Simulation summary

Formula; Space group; Case; experimental value; Theory; Result
cubic RbOs₂C₆; No. 227; -; -; MACE-MPA-0 (machine-learned potential); volume 17.7 Å³ per atom
trigonal SnHf₂MoS₈; No. 156; 8 GPa; -; PBE+D3(BJ); density of states within about 0.4 eV of the Fermi level 0.206 states/eV per atom
KScHf2O6; Amm2; at 5 GPa; -; DFT-PBE; "lattice constant a 8.139 Å; lattice constant b 5.647 Å; lattice constant c 5.885 Å; density 6.594 g/cm³; mean distance to the nearest neighbour 2.084 Å; shortest distance from K to its first shell of neighbours 2.824 Å"
MgEr; Pm-3m; -; -; DFT (LDA); net moment 1.13 μB per atom
orthorhombic RhCu; No. 65; 12 GPa; -; DFT (r2SCAN); volume 12.4 Å³ per atom
tetragonal LaIn₆; No. 125; -1.5% strain applied along the [100] axis; -; PET-OMat-S (machine-learned potential); volume 27.9 Å³ per atom
cubic Ba₂TiPbO₆; No. 225; -3.6% equibiaxial strain in (001); -; hybrid DFT (HSE06); calculated smallest direct gap 3.569 eV
rhombohedral InGaO₃; No. 161; -1.5% equibiaxial strain in (112̄0); unstrained InGaO3 (P63/mmc): volume 11.42 Å³/atom (diffraction); PW91; volume 11.4 Å³ per atom